Calculated properties

Q: What does HSE06, corrected for spin-orbit coupling give for Bi6 Cu3 I1 S10 (Pnma)?
A: The computed min. direct gap is 1.08 eV.

Q: What does revPBE give for AlOCl (Pmmn) (remark: it relaxed far from the starting structure)?
A: The computed min. direct gap is 5.85 eV.

Task: estimate the r²SCAN+rVV10 result for Ag5IO6 (R-3c).
Answer: computed min. direct gap 0.36 eV
In the lab, it shows a band gap of 1.4 eV (optical).

Q: What does r²SCAN give for La2Ti2O7 (P21)?
A: The computed min. direct gap is 3.32 eV.
As measured, La2Ti2O7 (P21) has an optical gap of 4.0 eV.

Q: What does PBE give for rhombohedral GaF3?
A: The computed min. direct gap is 4.69 eV.
As measured, it has a band gap of 9.6 eV (rhombohedral).

Q: What does HSE06 give for zircon-type LuVO4 (at the r²SCAN equilibrium geometry)?
A: The computed min. direct gap is 4.48 eV.
Measurements on it find a band gap of 3.8 eV (single crystal).

Q: What does r²SCAN+rVV10 give for cubic CrN?
A: The computed min. direct gap is 0.64 eV.

Task: estimate the HSE06 result for calcite-type VBO3 (R-3c).
Answer: computed min. direct gap 2.90 eV